Formula	Symmetry	System	Functional	Remark	Calculated E_gap [eV]	lab value
orthorhombic strontium peroxide (SrO2)	Cmcm, orthorhombic	(100) surface plane, 5.2 Å thin film	GW (G₀W₀@r2SCAN)	doubtful	5.50	-
orthorhombic Pd2Mo(100) surface	Cmcm, orthorhombic	12.3 Å thin film	PBEsol	-	0.00	-
monoclinic Mo2STe3	C2/m, monoclinic	ultrathin sheet, 3 layers thick	HISS+SOC	-	1.07	-
rhombohedral Al2CuAg2(0001) surface	R-3m, rhombohedral	10.7 Å thin film	HSE06	-	0.00	-
orthorhombic ZrSSe	Cmc21, orthorhombic	-	optB86b-vdW	-	0.68	ZrSSe (P-3m1): band gap = 1.46 eV (single crystal, n-type, approximate)
monoclinic Cd4Te2SSe	Cm, monoclinic	-	LAK	-	1.11	-
rhombohedral Sn2Pb2SeTe3(10-10) surface	R-3m, rhombohedral	5.1 Å thin film	HSE12	-	0.87	-
monoclinic TiCuTlTe3(010) surface	P21/m, monoclinic	3.9 Å thin film	HSEsol	-	1.73	-
orthorhombic silicon phosphide (SiP)	Pnnm, orthorhombic	-	LDA	-	0.62	SiP (Cmc21): band gap = 1.71 eV
tetragonal Al4Ti2Hf(101) surface	I4/mmm, tetragonal	4.1 Å thin film	HSE06	-	0.00	-
tetragonal InAu4Ca5(110) surface	P4/mmm, tetragonal	10.1 Å thin film	HSE06	-	0.00	-
SrMn2F6	C2/m	(010) surface, 6.1 Å film	HSE06	not the ground state	4.41	-
hexagonal GaNb4C2P(11-20) surface	P-6m2, hexagonal	8.0 Å thin film	HSE06	-	0.00	-
monoclinic AgCaSr	C2/m, monoclinic	-	TM	-	0.00	-
tetragonal Bi2SnGa2(101) surface	I4/mmm, tetragonal	3.7 Å thin film	HSE06	-	0.00	-
CdInPS	R3m	(11-20) surface, 4.1 Å film	PBEsol	-	1.99	-
cubic WSTe	F-43m, cubic	-	HSE06	-	0.00	-
rhombohedral barium zirconate (BaZrO3)	R-3, rhombohedral	-	HSE06	-	5.99	BaZrO3 (cubic perovskite, Pm-3m): band gap = 5.3 eV
orthorhombic V5Si(100) surface	Cmmm, orthorhombic	4.1 Å thin film	r²SCAN	-	0.00	-
tetragonal CuRuNb(110) surface	I4mm, tetragonal	6.8 Å thin film	HISS	-	0.00	-
Ca6SnSiO2	Pmma	-	PBE0	-	1.05	-
Zr3Se4	-	(001) film, about 12 Å thick, with Te for the outermost Se	PBEsol	-	0.00	-
hexagonal CoKCl3(10-10) surface	P63/mmc, hexagonal	11.8 Å thin film	vdW-DF2	-	0.00	-
BaAg3Sb2	C2/m	(110) surface, 13.2 Å film	r2SCAN+SOC	-	0.00	-